First-principles data

* Tc2MnBaO6 (R3): r2SCAN+U ΔEf -2.1 eV/atom
* CNSeI (Pnma): r2SCAN+D4 calculated bandgap 1.8 eV
* RbInSe2 (I4/mcm): r2SCAN volume per atom 31 A^3/atom [experiment: RbInSe2 (C2/c): volume = 32.77 Å³/atom (diffraction)]
* WAlSr2O6 (I4/mmm): r2SCAN+U magnetic moment per atom 0.0 μ_B/atom
* AlGaRu (P4/nmm): r2SCAN rigidity modulus 126 GPa, tensile modulus 307 GPa
* Rb5I4Br (P-6m2): HSE06 calculated bandgap 4.9 eV
* Cr2OCl2 (Fddd): r2SCAN+U ΔEf -1.6 eV/atom
* ZnNa5SiP (Pmm2): LAK mass per unit volume 2.37 g/cm^3
* vacancy-ordered double perovskite cesium chlorostannate (Fm-3m): G0W0 with the Bethe-Salpeter equation (from r2SCAN) calculated G0W0+BSE optical gap 4.28 eV, lowest direct excitonic transition energy from G₀W₀ and the Bethe–Salpeter equation 4.28 eV, calculated electron–hole binding energy counted in the optical gap E_opt 1.19 eV [experiment: optical gap = 4.66 eV (diffuse reflectance)]
* Rh2Sb (Pnma): PBE ΔEf -0.3 eV/atom
* LiSbSiO4 (P1): r2SCAN+U magnetic moment per atom 0.0 μ_B/atom
* MgFe2Ga2N5 (C2): r2SCAN calculated bandgap 0.1 eV
* NiCuK2Cl6 (P21/c): r2SCAN+rVV10 maximum magnetic moment on an individual atom 1.49 μB, saturation magnetization 0.00 T, E(lowest non-FM order) − E(FM) -88.6 meV per magnetic atom
* Mg2Ni3O10H4 (P1), ISPIN = 1: r2SCAN volume per atom 8 A^3/atom
* WMnLiCl6 (P312): r2SCAN+U ΔEf -1.4 eV/atom
* Re2TiEr2Si3 (Cmcm): r2SCAN (remark: 4f moments left out) magnetic moment per atom 0.0 μ_B/atom
* TiLi3CsS4 (R3m): r2SCANh ΔEf -1.6 eV/atom
* beta-VO(PO4) (Pnma): r2SCAN+U calculated minimum direct band gap 2.17 eV
* Bi3YLi6 (P-3m1): r2SCAN rigidity modulus 27 GPa, tensile modulus 64 GPa
* MnTiH4 (I41/amd): PBEsol maximum magnetic moment on an individual atom 1.34 μB, saturation magnetization 0.00 T, Fermi-level spin polarization magnitude 0.0 %, E(lowest non-FM order) − E(FM) -36 meV per magnetic atom
* SnPdEu (Pnma): r2SCAN ΔEf -0.9 eV/atom
* LiNa5O3 (P-3m1): r2SCAN mass per unit volume 2.41 g/cm^3, energy relative to competing phases 34 meV atom⁻¹, E_coh 3.15 eV/atom
* BeEuH4 (Cmcm): PBE maximum magnetic moment on an individual atom 6.53 μB, saturation magnetization 1.25 T, Fermi-level spin polarization magnitude 86 %, E(lowest non-FM order) − E(FM) 6 meV per magnetic atom
* ZnHgPo2 (P3221), ISPIN = 1: r2SCAN+rVV10 volume per atom 31 A^3/atom